{"formula": "anatase-type tin(IV) oxide", "sg": "I4_1/amd", "xc": "HSE06@PBE", "computed VBM–CBM gap [eV]": 2.91, "experiment": "SnO2 (phase not stated): band gap 3.5 eV (approximate value, undoped n-type)"}
{"formula": "CuPt-ordered Ga2PAs", "xc": "LDA", "computed VBM–CBM gap [eV]": 0.52, "experiment": "Ga2PAs (alloy, F-43m): band gap 2.0 eV (300 K)"}
{"formula": "PbSnSTe", "sg": "Pmmn", "xc": "r2SCAN", "remark": "doubtful: so small a gap may close between the k-points", "computed VBM–CBM gap [eV]": 0.07}
{"formula": "YAgSTe", "sg": "Pmm2", "xc": "PBE0@PBE", "computed VBM–CBM gap [eV]": 1.62}
{"formula": "SnMoSeTe3", "sg": "P3m1", "xc": "LDA", "computed VBM–CBM gap [eV]": 0.00}
{"formula": "wurtzite aluminium nitride", "case": "+3.6% uniaxial strain along [11-20], other dimensions held", "xc": "HSE06@PBE", "computed VBM–CBM gap [eV]": 4.95, "experiment": "unstrained AlN (adamantine, P63mc): band gap 6.2 eV (300 K)"}
{"formula": "Zn4GeSiO8", "sg": "I-4", "case": "+2% uniaxial strain along [110]", "xc": "PBEsol+D3", "computed VBM–CBM gap [eV]": 2.18}
{"formula": "yttrium gallium phosphide Y2GaP3", "sg": "P-6m2", "case": "on the lattice of Sc2GaP3", "xc": "PBE", "computed VBM–CBM gap [eV]": 0.00}
{"formula": "In4Ga2P3As3", "sg": "Cm", "xc": "PBE", "remark": "doubtful: the gap is so narrow that the bands may be crossed or inverted", "computed VBM–CBM gap [eV]": 0.02}
{"formula": "scandium molybdenum aluminum carbide Sc2Mo4Al3C3", "sg": "Cmcm", "xc": "PBE", "computed VBM–CBM gap [eV]": 0.00}
{"formula": "hafnium tantalum boride HfTaB2", "sg": "P4/mmm", "case": "on the lattice of HfTaC2", "xc": "r2SCAN", "computed VBM–CBM gap [eV]": 0.00}
{"formula": "InSbO2", "sg": "R-3m", "xc": "PBE", "computed VBM–CBM gap [eV]": 0.00}